First-principles data

Mg<sub>2</sub>ZnCuO<sub>4</sub> (P-6m2, hexagonal) (1:1 superlattice) was studied in r²SCAN, where its N(E) within ~0.4 eV of E<sub>F</sub> equals 0.111 states/eV per atom, its spin polarisation near the Fermi level equals -91.70 % and its maximum site-projected spin moment equals 0.623 Bohr magnetons.

ordered Hg<sub>0.5</sub>Zn<sub>0.5</sub>Se (P6<sub>3</sub>mc, hexagonal) was studied in GGA-PBE, where its cell volume per atom equals 27.1 A^3/atom.

InAlGaN<sub>3</sub> (Pmm2, orthorhombic) (1:1 superlattice) was studied in GGA-PBEsol, where its ΔH<sub>f</sub> equals -0.68 eV/atom.

An ultrathin sheet of GeBi<sub>2</sub>SeTe<sub>3</sub> was studied in HSE (remark: doubtful), where its ionization potential equals 4.83 eV.

Within GGA-PBEsol, marcasite-type osmium diphosphide (remark: doubtful) is found to have a static k value of 29.6.

Within GGA-PBEsol, antiperovskite ZnCCo<sub>3</sub> is found to have a N(E) within ~0.4 eV of E<sub>F</sub> of 0.888 states/eV per atom, a spin polarisation near the Fermi level of -31.67 % and a maximum site-projected spin moment of 0.348 Bohr magnetons.

CuAu-I-type GaSb<sub>0.5</sub>As<sub>0.5</sub> (1:1 superlattice) was studied in PET-OMAD-S (machine-learned potential), where its G<sub>Hill</sub> equals 32.72 GPa, its VRH Young's modulus equals 81.60 GPa, its polycrystalline Poisson's ratio ν (Hill average) equals 0.247, its empirically estimated Vickers hardness equals 4.941 GPa, its longitudinal wave velocity of the polycrystalline aggregate equals 4.221 km/s and its polycrystalline transverse sound velocity equals 2.447 km/s.

Within GGA-PBEsol, lithium monoboride (P6<sub>3</sub>/mmc, hexagonal) is found to have a N(E) within ~0.4 eV of E<sub>F</sub> of 0.131 states/eV per atom.

Within GGA-PBEsol, In<sub>2</sub>Ga<sub>4</sub>AsPSb<sub>4</sub> (P3m1, trigonal) (1:1 superlattice) is found to have a ΔH<sub>f</sub> of -0.15 eV/atom.

An ultrathin sheet of gallium telluride (bilayer, one layer rotated by 180°, Te directly above Te) was studied in PBE+D3(BJ), where its bilayer E<sub>bind</sub> per unit area equals 0.188 J m⁻².

A sheet of MoSeTe (two layers, parallel, Te over Se) was studied in r²SCAN, where its calculated band gap equals 0.79 eV.

Pt2SeSTe2 (P3m1) (1 + 1 superlattice) was studied in PBE+D3(BJ), where its ΔH<sub>f</sub> equals -0.38 eV/atom.

Ga<sub>2</sub>AlInAs<sub>2</sub>Sb<sub>2</sub> (Pm, monoclinic) (3:3 superlattice) was studied in GGA-PBEsol, where its cell volume per atom equals 26.9 A^3/atom.

Within GW (G₀W₀@PBE), AlGaO3 (Cm) (1 + 1 superlattice) is found to have a calculated band gap of 5.82 eV. Experiment gives AlGaO3 (alloy, R-3c) a band gap of 6.45 eV (film, XPS energy-loss onset).

Within HSE06@PBE, silver indium telluride chalcopyrite is found to have a calculated band gap of 1.01 eV. In the lab, it shows a band gap of 1.04 eV.

Within GGA-PBEsol, LiCuClBr (Pm, monoclinic) (1:1 superlattice) is found to have a mean high-frequency relative permittivity of 3.918 and a direction-averaged n(0) of 1.980.

Within HSE06@PBE, In<sub>2</sub>Al<sub>2</sub>As<sub>3</sub>Sb (C2, monoclinic) is found to have a calculated band gap of 1.15 eV.

Within GGA-PBEsol, ZrTi (P-6m2) (1 + 1 superlattice) is found to have a cell volume per atom of 19.7 A^3/atom.

Within optB88-vdW, La2Pt4AlGeSi2 (P4mm) (1 + 1 superlattice) is found to have a calculated band gap of 0.00 eV.

Li<sub>2</sub>Mg<sub>2</sub>BiAs (P4mm, tetragonal) (1:1 superlattice) was studied in PET-OMat-S (machine-learned potential), where its cell volume per atom equals 20.6 A^3/atom.

Within MACE-MPA-0 (machine-learned potential), FeCoNi (P3m1, trigonal) is found to have a B<sub>0</sub> of 163 GPa. Experiment gives FeCoNi (alloy, Fm-3m) a bulk modulus of 177 GPa (from single-crystal sound velocities).

In<sub>2</sub>AlGaP<sub>2</sub>As<sub>2</sub> (P1, triclinic) (2:2 superlattice) was studied in GGA-PBE, where its hole effective mass (harmonic mean over directions) equals 0.104 m₀.

InGaAlAs2Sb (Pmn21) (2 + 2 superlattice) was studied in GGA-PBE, where its density ρ equals 4.820 g/cm³, its mean nearest-neighbour (NN) spacing equals 2.567 Å, its lattice constant a equals 4.302 Å, its b equals 8.538 Å, its length of lattice vector c equals 18.12 Å and its average nearest-neighbor distance around Ga (CN = 4) equals 2.572 Å.

Within r²SCAN, Cu<sub>2</sub>CoSn (Cmcm, orthorhombic) (remark: doubtful) is found to have a maximum site-projected spin moment of 1.555 Bohr magnetons.